Simulation summary

OFR2 run on TiRuGe (space group P-6m2) finished: atomic volume = 14.9 Å³ per atom
LDA run on 2H-Ag, -2% equibiaxial strain in (11-20) finished: atomic volume = 16.0 Å³ per atom [observed: unstrained Ag (P63/mmc): volume = 17.81 Å³/atom (diffraction)]
N12 run on MgCd2O3 (space group #164) finished: atomic volume = 11.7 Å³ per atom
GFN1-xTB (tight binding) run on SnSi2Ge3 (space group #119), [001] axis strained uniaxially by -1% finished: atomic volume = 24.5 Å³ per atom